DFT results

Mg₂GdCu (space group I4/mmm, No. 139) was studied in HSE06, where its magnetization M equals 0.0 Bohr magnetons per atom. PuSn3 (space group Pm-3m) was studied in PBEsol (remark: not the ground state), where its magnetization M equals 1.4 Bohr magnetons per atom. Within PBEsol, TiCo₄Ga₃ (space group Pmmm, No. 47) (lattice fixed to that of MnCo₄Ga₃) is found to have a magnetization M of 0.1 Bohr magnetons per atom. Fe₆Co₂MnNi (space group I4mm, No. 107) (I4mm ordering, 71% unlike pairs) was studied in r2SCAN (remark: doubtful: the cell isn't fully relaxed), where its magnetization M equals 2.4 Bohr magnetons per atom. Fe₅Ni₆Al (space group Immm, No. 71) (+1.5% uniaxial deformation along [001], cell otherwise fixed) was studied in HSE06, where its magnetization M equals 1.6 Bohr magnetons per atom. Within r2SCAN, Ruddlesden–Popper Sr₃V₂O₇ (pressurized to 3 GPa) is found to have a magnetization M of 0.2 Bohr magnetons per atom. Within PBEsol, Rh₆CoPt (space group Cmmm, No. 65) is found to have a magnetization M of 0.3 Bohr magnetons per atom. Within HSE06, cubic perovskite SrFeO3 (space group Pm-3m) (+2% biaxial strain in the (111) plane, other dimensions held) is found to have a magnetization M of 0.8 Bohr magnetons per atom. In the lab, unstrained SrFeO3 (Pm-3m) shows a saturation moment per atom of 0.7 μB (in a saturating field, 4 K, pulsed-field magnetization along [111]). Within MS-PBEl, Cr₂ZrTi₂CP₄ (space group Imm2, No. 44) is found to have a magnetization M of 0.6 Bohr magnetons per atom. L12 Ni₃In (under +4.5% shear between [001] and [110]) was studied in OFR2, where its magnetization M equals 0.2 Bohr magnetons per atom. Within r2SCAN, IrCo₁₁ (space group P6̄2m, No. 189) is found to have a magnetization M of 1.7 Bohr magnetons per atom. FeCu₂ (space group P2₁/m, No. 11) (under +3% shear between [100] and [010]) was studied in PBEsol (remark: not the ground state), where its magnetization M equals 0.0 Bohr magnetons per atom. CuMn₂InTe₄ (space group I4̄2m, No. 121) was studied in PBEsol+U, where its magnetization M equals 0.0 Bohr magnetons per atom. CrAg5 (space group C2/m) was studied in optB88-vdW, where its magnetization M equals 0.0 Bohr magnetons per atom. Mn₆NiAs₂ (space group P6̄2m, No. 189) was studied in HISS, where its magnetization M equals 3.1 Bohr magnetons per atom. Np₂Te₅ (space group P4₂/nmc, No. 137) was studied in mBEEF (remark: doubtful: the k-mesh, or the interpolation on it, may be too coarse), where its magnetization M equals 0.9 Bohr magnetons per atom. PuTl₃ (space group Pm3̄m, No. 221) (ε_biax = +4.5% in the (111) plane, all other strains zero) was studied in LDA, where its magnetization M equals 0.0 Bohr magnetons per atom. Within rev-vdW-DF2, W₃VS₇Te (space group P3m1, No. 156) (in the ferromagnetic phase) is found to have a magnetization M of 0.1 Bohr magnetons per atom. Within BLYP, BaMoV2O8 (space group P-3m1) is found to have a magnetization M of 0.2 Bohr magnetons per atom. MnCo₂Ga₃ (space group P4/mmm, No. 123) (pressurized to 8 GPa) was studied in BEEF-vdW, where its magnetization M equals 0.4 Bohr magnetons per atom. CrPt4Ni3 (space group I4/mmm) was studied in TM, where its magnetization M equals 0.6 Bohr magnetons per atom. Within mBEEF, Ba₂PrRuO₆ (space group I4/mmm, No. 139) is found to have a magnetization M of 0.4 Bohr magnetons per atom. UAu₂ (space group Cmmm, No. 65) was studied in r²SCAN-L, where its magnetization M equals 0.0 Bohr magnetons per atom. Within PBEsol, MgZnV₂O₆ (space group Amm2, No. 38) (parallel (FM) spin order) is found to have a magnetization M of 0.2 Bohr magnetons per atom. Within PBEsol, Y₂Ru₂O₇ (space group Fd3̄m, No. 227) is found to have a magnetization M of 0.1 Bohr magnetons per atom. Within r2SCAN, Fe₂Pd₃Pt₂Ni (space group Amm2, No. 38) (lattice fixed to that of Fe₂Co₃Pt₂Ni) is found to have a magnetization M of 1.0 Bohr magnetons per atom. Within PBEsol, ScTi₄Ga₅ (space group P4/mmm, No. 123) is found to have a magnetization M of 0.0 Bohr magnetons per atom. Co (space group Pm3̄n, No. 223) was studied in PBEsol, where its magnetization M equals 1.7 Bohr magnetons per atom. In the lab, Co (P63/mmc) shows a saturation moment per atom of 1.71 μB (298 K). ScAgCu₂F₈ (space group I4̄, No. 82) (biaxially strained by +3.6% in the (001) plane) was studied in r2SCAN, where its magnetization M equals 0.2 Bohr magnetons per atom. Mg2Sc2MnS6 (space group C2/m) was studied in HSE06, where its magnetization M equals 0.5 Bohr magnetons per atom. Within LDA, ThMn2Si2 (space group I4/mmm) (spins 120° spiral) is found to have a magnetization M of 0.0 Bohr magnetons per atom. Ni₂SbPO₈ (space group Imm2, No. 44) was studied in HSE06, where its magnetization M equals 0.2 Bohr magnetons per atom.